Simulation summary

yttrium gallium garnet (YGG), sulfur in an interstitial position | r²SCAN, against HSE06's band edges | position of the defect's donor level below E_CBM 2.91 eV | energy of the defect's acceptor level (E_VBM = 0) 4.13 eV | deepest defect level measured from the nearest band edge 2.44 eV
Fe8HfSe15 (010) surface [P1, triclinic] | r2SCAN meta-GGA | E_surf 0.24 J/m²
KPb31Se32 [Pm-3m, cubic] | r²SCAN+rVV10 | D_calc 8.07 g/cc | energy relative to the most stable decomposition products 3 meV atom⁻¹ | cohesive energy 3.55 eV/atom | total density of states (TDOS) at EF 0.14 per eV per atom
InNi2Tm2 (010) surface [Cmmm, orthorhombic] | the study of adsorption in the RPA (on RPBE's orbitals and structures) | RPA energy of CO bound to a single surface atom minus that at its lowest-energy other site 0.42 eV
Hf3Te2 [I4/mmm], (001) surface | r²SCAN+rVV10 | E_surf 0.23 J/m²
In2SSe [R3m, rhombohedral] | r2SCAN meta-GGA | smallest principal effective mass of holes 0.13 m_0 | highest hole effective mass in any crystal direction 1.86 m_0 | hole DOS mass 0.80 m_0 | energy separation to the next band at the valence band maximum 0.97 eV | minimum VB1–VB2 splitting over states near the VBM 0.87 eV | abs(Ev↑ − Ev↓) 0.00 eV
CoNiSi4 [R-3m, rhombohedral] | r2SCAN meta-GGA | bulk modulus B 188 GPa
Th5RuSb3 [P63/mcm], (21-30) surface | r²SCAN+rVV10 | E_surf 1.18 J/m²
Ca2Cd2Bi3 [C2/m] | r²SCAN+rVV10 | cell volume per atom 30.0 Å3/atom
silver gallium disulfide (AgGaS2) [P3m1, trigonal] | r2SCAN meta-GGA | cell volume per atom 18.9 Å3/atom; vs experiment: AgGaS2 (I-42d): volume = 21.30 Å³/atom (diffraction)
zirconium tungstate (ZrW2O8) [C2/c, monoclinic], element: H | HSE06 hybrid DFT | average binding energy of interstitial H -0.31 eV | ΔV/V0 on H insertion -1.4 % | calculated electronic band gap with the voids filled by H atoms 0.48 eV
Pb3ZrTi2O9 [Pmm2] | HSE06 hybrid DFT | calculated bandgap energy 3.40 eV
Ti3In [P21/m] | r2SCAN meta-GGA | magnetic moment 0.00 μB/atom
barium aluminum borate difluoride (BaAl(BO3)F2) [P-62c, hexagonal] | an estimate of Ce³⁺'s light (r²SCAN+U ΔSCF and a learned potential's force constants, scaled to measurement) | estimated Eem (Ce³⁺, 5d→4f) 4.31 eV
O8SrV4 [C2/m, monoclinic] | r²SCAN+U | modulus of elasticity in shear 40 GPa | E 104 GPa
Sc3Al5O12 [Ia-3d] | DFT-LDA | cell volume per atom 9.6 Å3/atom